DFT results

We ran DFT (PBE) on ScAlN2 (P3m1, trigonal) (remark: without LO-TO splitting) and found that its top zone-centre optical mode is 656 cm⁻¹.
When Au2ZnSiS4 (I-42m) is calculated with PET-MAD-S 1.6 (machine-learned potential), the wavenumber of the lowest-lying optical phonon at the Brillouin zone centre (negative if imaginary) is -70.36 cm⁻¹.
We ran PET-OMat-S (machine-learned potential) on HgZn2Sn3P6 (P-4m2) (-3% biaxial strain in the (001) plane) and found that its V/N is 23.5 Å³ per atom.
When hexagonal Li3Sb (P63/mmc) (at 1.5 GPa) is calculated with DFT (PBEsol), the total (electronic + ionic) dielectric constant is 11.9.
When NbBiCl (R3m, rhombohedral) is calculated with DFT-LDA, the formation enthalpy is -0.69 eV atom⁻¹.
We ran DFT (PBEsol) on CsPbCl3 (cesium lead chloride) (R3m, rhombohedral) ((0001) biaxial strain, ε = +0.5%) and found that its ΔE vs. the undeformed cell is 0.083 meV per atom and its mean in-plane stress (negative in compression) is 0.108 GPa.
When Mg2Hg6SeSTe6 (R3m, rhombohedral) is calculated with PET-OMat-S (machine-learned potential), the formation enthalpy is -0.35 eV atom⁻¹.
When NbP (niobium phosphide) (I41md, tetragonal) ((100) biaxial strain, ε = +1.5%) is calculated with PET-MAD-S 1.6 (machine-learned potential) (remark: without LO-TO splitting), the top zone-centre optical mode is 351 cm⁻¹. In experiments on unstrained NbP (I41md), the highest zone-centre phonon is 391 cm⁻¹ (single crystal, Raman at room temperature).
When a sheet of ZrTiTe4 (+3% biaxial strain in its plane) is calculated with DFT (PBEsol) (remark: doubtful), the average DOS within approximately ±0.2 eV of the Fermi level is 0.297 states/eV per atom.
When 1T-hafnium disulfide ((0001) biaxial strain, ε = +2.4%) is calculated with GW (G₀W₀@LDA), the calculated VBM–CBM gap is 1.99 eV. In the lab, unstrained HfS2 (P-3m1) shows a band gap of 1.96 eV.
When AlB2P3 (Cmcm, orthorhombic) is calculated with DFT-LDA, the calculated VBM–CBM gap is 0.44 eV.
When CuAu-ordered Ga2PAs (-3% biaxial (001) strain at constant perpendicular cell length) is calculated with DFT (PBEsol) (remark: without LO-TO splitting), the top zone-centre optical mode is 372 cm⁻¹.
We ran DFT (PBE) on Sn2BiNbO6 (P4/mmm, tetragonal) and found that its V/N is 15.4 Å³ per atom.
When NiAg (R-3m, rhombohedral) (at 1.5 GPa) is calculated with AM05, the magnetic moment is 0.13 μB per atom.
We ran PBE+D3(BJ) on GaAl2N3 (P3m1, trigonal) (ordered, space group P3m1, 33% unlike pairs) (remark: doubtful: it includes the strain energy of another functional's geometry) and found that its formation enthalpy is -1.30 eV atom⁻¹.
When SnGe2Te3 (P-3m1, trigonal) is calculated with DFT (PBEsol), the formation enthalpy is -0.15 eV atom⁻¹.
We ran WC on LiBeP (P4/nmm) and found that its bulk modulus K is 66 GPa.
We ran DFT (PBE) on TiSi2O6 (C222, orthorhombic) and found that its calculated lowest direct bandgap is 4.101 eV.
We ran DFT (PBEsol) on HgMgSeTe (P4/mmm, tetragonal) and found that its V/N is 24.4 Å³ per atom.
When SnGe6C (P3m1) (+2% uniaxial strain along [0001]) is calculated with PET-MAD-S 1.6 (machine-learned potential), the V/N is 21.4 Å³ per atom.
We ran WC on SnGeSiN4 (Cm) (remark: doubtful: it includes the strain energy of another functional's geometry) and found that its formation enthalpy is -0.20 eV atom⁻¹.
We ran DFT-LDA on B2NP (R3m, rhombohedral) and found that its wavenumber of the lowest-lying optical phonon at the Brillouin zone centre (negative if imaginary) is 293.2 cm⁻¹.
We ran DFT-LDA on Ga2SeS (P3m1, trigonal) (at 4.5 GPa) and found that its calculated lowest direct bandgap is 1.212 eV.
We ran DFT (PBEsol) on CdSn2ZnO4 (I4mm, tetragonal) (remark: doubtful: it includes the strain energy of another functional's geometry) and found that its formation enthalpy is -1.09 eV atom⁻¹.